When PrNiHg [P-62m] is calculated with DFT (r2SCAN), the crystallographic density Dx is 10.42 g/cm3, the energy relative to competing phases is 63 meV per atom and the density of states at the Fermi energy is 0.72 per eV per atom.

We ran DFT (r2SCAN) on MgMoN2 [P63/mmc] and found that its net magnetic moment μ is 0.0 μB per atom.

When Ga1 Li1 Se4 Zn2 [#121] is calculated with AFQMC on cohesion (against r²SCAN), the cohesive energy correction ΔE_coh from AFQMC is 0.05 eV per atom.

We ran DFT (r2SCAN) on Ba2 O5 Sc2 [#46] and found that its calculated energy gap is 3.2 eV.

When Mn2 O8 Sn3 [#186] is calculated with r²SCAN+U, the calculated Eg^dir is 0.99 eV.

We ran DFT (r2SCAN) on Co1 Cu1 Hf2 Sn2 (01-12) [#156] (ISPIN = 1) and found that its specific surface energy is 1.7 J m-2.

When Ba1 Ga2 Ge2 Li2 (11-26) [#166] is calculated with DFT (r2SCAN), the electron work function is 3.5 eV.

When O4 Pb1 Sr2 [#55] is calculated with r²SCAN, Reuss's bound at 300 K, the BR (300 K, r2SCAN) is 98.6 GPa.

When Co4 Sc5 Zr1 [#123] is calculated with DFT (r2SCAN), the volume is 17 Å³ per atom.

We ran hybrid DFT (HSE06) on ordered Ta0.5Nb0.5O2 [#4] and found that its calculated energy gap is 1.1 eV.

When dolomite-type SrMg(CO3)2 (10-14) is calculated with DFT (r2SCAN), the specific surface energy is 0.5 J m-2.

When Ca1 Mn1 Se2 [#156] is calculated with DFT (r2SCAN), the crystallographic density Dx is 4.01 g/cm3, the energy relative to competing phases is 119 meV per atom and the cohesive energy Ec is 4.11 eV per atom.

When Na4 S8 Sn3 [#15] is calculated with r²SCAN+rVV10, the net magnetic moment μ is 0.0 μB per atom.

We ran derived from r²SCAN and from AFQMC on cohesion (with the RPA's size correction) on Cd1 Mg2 O3 [#164] and found that its AFQMC cohesive energy density is 0.422 eV/Å³.

We ran DFT (r2SCAN) on B2 Ru2 Y1 [#70] and found that its volume is 14 Å³ per atom.

When Al2 N1 Ti6 [#139] is calculated with DFT (r2SCAN), the volume is 15 Å³ per atom.

We ran DFT (r2SCAN) on η-carbide-type Ti4Cu2O and found that its formation energy from the elements is -1.0 eV per atom.

We ran r²SCAN+rVV10 on Ag1 Ba1 La1 S3 (101) [#62] and found that its IP is 5.2 eV.

When Pb1 S1 (Fm-3m) is measured, the volume is 25.86 Å³/atom (120 K, diffraction). We ran r²SCAN+rVV10 on Pb1 S1 [#63] and found that its volume is 26 Å³ per atom.

When Zr2CuGe4 [Amm2] is calculated with DFT (r2SCAN), the crystallographic density Dx is 7.26 g/cm3, the energy relative to competing phases is 227 meV per atom, the cohesive energy Ec is 4.73 eV per atom and the density of states at the Fermi energy is 0.42 per eV per atom.

We ran DFT (r2SCAN) on Al1 Cu1 Mo2 O8 [#15] and found that its net magnetic moment μ is 0.0 μB per atom.

We ran DFT (r2SCAN) on Ga1 La1 Zn1 [#194] and found that its crystallographic density Dx is 6.45 g/cm3, its energy relative to competing phases is 24 meV per atom and its density of states at the Fermi energy is 0.39 per eV per atom.

We ran r²SCAN+U on the (10-1) surface of PbTi2O6 [C2/m] and found that its specific surface energy is 0.9 J m-2.

When Fe17Ni12 [I-43m] is calculated with DFT (r2SCAN), the G-modulus is 62 GPa and the Young's modulus E is 168 GPa.